Task: estimate the r2SCAN+D3(BJ) result for a neutral missing Br atom (VBr) in trigonal RuIrBr6 (P-31m, no. 162) (24-atom supercell, elemental reference states).
Answer: E_f 2.50 eV

Task: estimate the PBEsol result for orthorhombic HfTaNb2N4 (Pmm2, no. 25).
Answer: density of states within about 0.4 eV of the Fermi energy 0.299 states/eV per atom

Task: estimate the HSE06@PBE result for trigonal Sn2GeSeTe2(11-20) (P3m1, no. 156) (t_film = 4.3 Å).
Answer: electron affinity 3.70 eV

Q: What does PBEsol give for ScAlN2 (Pmmn)?
A: The density is 4.227 g/cm3, the average nearest-neighbour interatomic distance is 2.074 Å, the a-axis length is 3.004 Å, the cell length b is 4.361 Å, the cell length c is 5.994 Å and the average nearest-neighbor distance around Al (CN = 6) is 2.095 Å.

Task: estimate the PBE0@PBE result for a 2D slab of alpha-germanium(II) sulfide (1L).
Answer: computed direct gap E_g,dir 3.175 eV
In experiments on bulk GeS (Pnma), the smallest direct gap is 1.7 eV (single crystal, 20 K, photoreflectance).

Q: What does AM05 give for monoclinic PtCuAl2(0 0 1) (P21, no. 4) (t_film = 4.8 Å)?
A: The density of states within about 0.2 eV of the Fermi energy is 0.347 states/eV per atom.

Task: estimate the PBE result for monoclinic titanium monoaluminide(0 1 0) (C2/m, no. 12) (t_film = 4.4 Å).
Answer: workfunction 3.21 eV

Task: estimate the HSE06 result for ZnCd3Ge2Si2O12 (P1).
Answer: computed band gap E_g 3.88 eV

Q: What does PBE give for orthorhombic ordered Al0.5Ga0.5N(1 0 0) (Pca21, no. 29) (t_film = 11.0 Å)?
A: The electron affinity is 3.59 eV.

Task: estimate the revTPSS result for a substitutional N impurity at the O site (NO) (next to 2 Al and 2 Hf) in orthorhombic Al4HfTiO10 (Amm2, no. 38) (5% N-doped).
Answer: net spin magnetisation per cell 1 μ_B and largest local spin magnetic moment μ_spin 0.483 μ_B

Task: estimate the MACE-MPA-0 (machine-learned potential) result for a substitutional Sb impurity at the Pb site (SbPb) (site 6 of 6) in trigonal Pb6SSe3Te2 (P3m1, no. 156) (substitution level 1/18).
Answer: ΔE_sub 0.95 eV

Task: estimate the PBE result for orthorhombic Ta2VC3 (Immm, no. 71).
Answer: a-axis length 3.104 Å, cell length b 4.394 Å, cell length c 9.299 Å, density 11.75 g/cm3, average nearest-neighbour interatomic distance 2.174 Å and minimum nearest-neighbour distance 2.166 Å

Task: estimate the LDA result for a substitutional Br impurity at the Cl site (BrCl) in cubic caesium chloride (Pm-3m, no. 221) (substitution level 1/16).
Answer: ΔE_sub 0.27 eV

Q: What does r2SCAN give for a substitutional Sn impurity at the As site (SnAs) in cubic palladium diarsenide (Pa-3, no. 205) (substitution level 1/16)?
A: The a-axis length is 6.064 Å, the avg. dopant–NN distance (4 neighbors) is 2.609 Å and the ΔV_atom/V_atom is 1.808 %.

Q: What does rSCAN give for a sheet of AlNbN2Br2 (Pm) (2 layers) (remark: doubtful)?
A: The ionization energy is 5.68 eV.

Task: estimate the B3LYP result for the (100) surface of Sr2ZrTiO6 (I4/m) (11.2 Å film).
Answer: ionization energy 7.27 eV